First-principles data

| formula | space group | functional | remark | result | experiment |
|---|---|---|---|---|---|
| TiCr2SiC4 | P3m1, no. 156 | r2SCAN | - | ρ_calc 4.348 g cm⁻³; mean nearest-neighbour (NN) spacing 1.907 Å; lattice parameter along the a axis 3.207 Å; unit-cell edge length c 9.776 Å; Cr-site bond length averaged over the 4 nearest neighbours 1.893 Å | - |
| Li3LaAs2 | P-3m1, no. 164 | PBEsol | - | ρ_calc 4.595 g cm⁻³; mean nearest-neighbour (NN) spacing 2.679 Å; lattice parameter along the a axis 4.308 Å; unit-cell edge length c 6.961 Å; La-site bond length averaged over the 6 nearest neighbours 3.073 Å | a = 4.357 Å (single crystal, single-crystal X-ray diffraction) |
| In4Pb3GeTe4 | Cm | r2SCAN+rVV10 | - | ρ_calc 6.388 g cm⁻³; mean nearest-neighbour (NN) spacing 2.796 Å; lattice parameter along the a axis 25.22 Å; b lattice parameter 4.446 Å; unit-cell edge length c 7.751 Å; cell angle beta (conventional cell) 95.62 deg | - |
| VRuIr2O8 | Immm, no. 71 | r2SCAN | - | ρ_calc 8.834 g cm⁻³; mean nearest-neighbour (NN) spacing 1.939 Å; lattice parameter along the a axis 6.184 Å; b lattice parameter 6.346 Å; unit-cell edge length c 6.365 Å; average distance from Ru to its 6 nearest neighbors 1.978 Å | - |
| LaSc2In3Te6 | Cm | r2SCAN | - | ρ_calc 5.513 g cm⁻³; mean nearest-neighbour (NN) spacing 3.068 Å; lattice parameter along the a axis 7.553 Å; b lattice parameter 13.06 Å; unit-cell edge length c 8.560 Å; cell angle beta (conventional cell) 107.3 deg | - |
| Zn4AlGa3O10 | Fmm2, no. 42 | r2SCAN | - | ρ_calc 5.779 g cm⁻³; mean nearest-neighbour (NN) spacing 1.887 Å; lattice parameter along the a axis 7.531 Å; b lattice parameter 13.24 Å; unit-cell edge length c 7.579 Å; Zn-site bond length averaged over the 7 nearest neighbours 2.308 Å | - |
| SrCaAl4O8 | Pm | r2SCAN | - | ρ_calc 4.019 g cm⁻³; mean nearest-neighbour (NN) spacing 1.958 Å; lattice parameter along the a axis 5.599 Å; b lattice parameter 3.796 Å; unit-cell edge length c 7.209 Å; cell angle beta (conventional cell) 101.3 deg | - |
| TiZrGe | Pmm2, no. 25 | r2SCAN | - | ρ_calc 6.389 g cm⁻³; mean nearest-neighbour (NN) spacing 2.727 Å; lattice parameter along the a axis 3.818 Å; b lattice parameter 3.864 Å; unit-cell edge length c 7.460 Å; mean first-shell distance ⟨R⟩ for the Zr site 2.768 Å | - |
| Y2Mn3RuSi4 | C222, no. 21 | r2SCAN | - | ρ_calc 5.732 g cm⁻³; mean nearest-neighbour (NN) spacing 2.531 Å; lattice parameter along the a axis 5.544 Å; b lattice parameter 10.49 Å; unit-cell edge length c 5.537 Å; average distance from Mn to its 4 nearest neighbors 2.412 Å | - |
| ZrO2 | R-3m, no. 166 | r2SCAN+D3(BJ) | - | ρ_calc 5.425 g cm⁻³; mean nearest-neighbour (NN) spacing 2.141 Å; lattice parameter along the a axis 3.412 Å; unit-cell edge length c 22.44 Å; O-site bond length averaged over the 3 nearest neighbours 2.146 Å | ZrO2 (phase not stated): density = 5.68 g/cm³ (powder, 298 K) |
| LiSr2CuO4 | P4/mmm, no. 123 | r2SCAN | - | ρ_calc 4.883 g cm⁻³; mean nearest-neighbour (NN) spacing 2.075 Å; lattice parameter along the a axis 5.541 Å; unit-cell edge length c 3.430 Å; Cu-site bond length averaged over the 4 nearest neighbours 1.867 Å | - |
| TiTaC2 | R3m, no. 160 | r2SCAN | - | ρ_calc 9.627 g cm⁻³; mean nearest-neighbour (NN) spacing 2.181 Å; lattice parameter along the a axis 3.075 Å; unit-cell edge length c 15.98 Å; Ta-site bond length averaged over the 6 nearest neighbours 2.244 Å | - |
| Ni4AuIn3 | P4/mmm | r2SCAN | - | ρ_calc 10.96 g cm⁻³; mean nearest-neighbour (NN) spacing 2.669 Å; lattice parameter along the a axis 4.332 Å; unit-cell edge length c 6.269 Å; mean first-shell distance ⟨R⟩ for the In site 2.727 Å | - |
| TaNbAu | P4/nmm, no. 129 | r2SCAN | - | ρ_calc 14.72 g cm⁻³; mean nearest-neighbour (NN) spacing 2.829 Å; lattice parameter along the a axis 3.364 Å; unit-cell edge length c 9.390 Å; Au-site bond length averaged over the 14 nearest neighbours 3.023 Å | - |
| CdGePAs | I212121 | r2SCAN | - | ρ_calc 5.067 g cm⁻³; mean nearest-neighbour (NN) spacing 2.429 Å; lattice parameter along the a axis 5.825 Å; b lattice parameter 5.908 Å; unit-cell edge length c 11.08 Å; Ge-site bond length averaged over the 4 nearest neighbours 2.391 Å | - |
| mitrofanovite Pt3Te4 | R-3m, no. 166 | rVV10 | - | ρ_calc 10.44 g cm⁻³; mean nearest-neighbour (NN) spacing 2.773 Å; lattice parameter along the a axis 4.016 Å; unit-cell edge length c 37.42 Å; Pt-site bond length averaged over the 6 nearest neighbours 2.805 Å | a = 3.99, c = 35.4 Å (trigonal layered mitrofanovite, single crystal, hexagonal setting, synchrotron X-ray diffraction) |
| HfIn3N4 | Pm-3m, no. 221 | r2SCAN | - | ρ_calc 9.419 g cm⁻³; mean nearest-neighbour (NN) spacing 2.337 Å; lattice parameter along the a axis 4.673 Å; average distance from Hf to its 6 nearest neighbors 2.337 Å; average distance from In to its 6 nearest neighbors 2.337 Å | - |
| Li3AgSr4As4 | I-42m, no. 121 | HSE06 | - | ρ_calc 4.538 g cm⁻³; mean nearest-neighbour (NN) spacing 2.890 Å; lattice parameter along the a axis 6.302 Å; unit-cell edge length c 14.35 Å; average distance from Li to its 4 nearest neighbors 2.739 Å; average distance from Ag to its 4 nearest neighbors 2.787 Å | - |
| HgCd4STe4 | R3m, no. 160 | r2SCAN | - | ρ_calc 5.965 g cm⁻³; mean nearest-neighbour (NN) spacing 2.749 Å; lattice parameter along the a axis 4.547 Å; unit-cell edge length c 55.63 Å; mean first-shell distance ⟨R⟩ for the Cd site 2.770 Å | - |
| In4P2AsSb | I-4, no. 82 | r2SCAN | - | ρ_calc 5.215 g cm⁻³; mean nearest-neighbour (NN) spacing 2.607 Å; lattice parameter along the a axis 6.123 Å; unit-cell edge length c 12.19 Å; In-site bond length averaged over the 4 nearest neighbours 2.651 Å | - |
| Ga3BN4 | P-43m, no. 215 | HSE06 | - | ρ_calc 5.875 g cm⁻³; mean nearest-neighbour (NN) spacing 1.747 Å; lattice parameter along the a axis 4.273 Å; average distance from Ga to its 4 nearest neighbors 1.932 Å; average distance from B to its 4 nearest neighbors 1.637 Å | - |
| Hf2Pt3 | I4/mmm, no. 139 | PBEsol | - | ρ_calc 18.09 g cm⁻³; mean nearest-neighbour (NN) spacing 2.753 Å; lattice parameter along the a axis 3.447 Å; unit-cell edge length c 14.56 Å; Hf-site bond length averaged over the 12 nearest neighbours 2.963 Å | - |
| LiRuCl6 | R-3, no. 148 | r2SCAN | not the ground state | ρ_calc 2.950 g cm⁻³; mean nearest-neighbour (NN) spacing 2.344 Å; lattice parameter along the a axis 6.122 Å; unit-cell edge length c 16.68 Å; Cl-site bond length averaged over the 2 nearest neighbours 2.448 Å | - |
| Ti4TaW3Al2 | P4mm, no. 99 | r2SCAN | - | ρ_calc 9.988 g cm⁻³; mean nearest-neighbour (NN) spacing 2.736 Å; lattice parameter along the a axis 3.265 Å; unit-cell edge length c 15.25 Å; mean first-shell distance ⟨R⟩ for the W site 2.819 Å | - |